First-principles data

Bi2Ba8AsP in #38 by rSCAN -> computed band gap 0.00 eV
InScN2 in #8 by DFT-PBEsol -> CBM effective mass 0.48 m₀
Sn2ZnCdO6 in #146 by SevenNet-l3i5 (machine-learned potential) -> K_0 130 GPa
Ti2ZrBa3O9 in #123, shear strain of +3% between the [110] and [001] directions by optB88-vdW -> harmonic average of the effective mass of holes over crystal directions 1.253 m₀
SnCu2Ag in #216 by DFT (r2SCAN) -> density of states within about 0.2 eV of the Fermi energy 0.208 states/eV per atom, ⟨v_F⟩ 12.96 10⁵ m/s
GaSnGe2 in #25, in the SnSiGe2 lattice by DFT (LDA) (remark: doubtful: the k-mesh, or the interpolation on it, may be too coarse) -> density of states within about 0.2 eV of the Fermi energy 0.466 states/eV per atom
CuAgAs2Te2 in #31 by r2SCAN+D4 -> average volume per atom 26.4 Å^3/atom
NiPd2PtGe4 in #6, -4.5% isotropic strain within the (001) plane by DFT-PBE -> average volume per atom 15.4 Å^3/atom
CsLaSn2S6 in P4/mmm by DFT (r2SCAN) -> density of states within about 0.2 eV of the Fermi energy 0.148 states/eV per atom
wurtzite BAs by PET-OMat-S+D3(BJ) (machine-learned potential) -> average volume per atom 13.6 Å^3/atom [experiment: BAs (F-43m): volume 13.63 Å³/atom (diffraction)]
Ga-II in #220, -1% isotropic strain within the (111) plane by PBE+D4 -> density of states within about 0.2 eV of the Fermi energy 0.396 states/eV per atom
La2NiO4 in Fmmm by DFT (r2SCAN) -> average volume per atom 13.4 Å^3/atom [experiment: La2NiO4 (Cmce): volume 13.46 Å³/atom (diffraction)]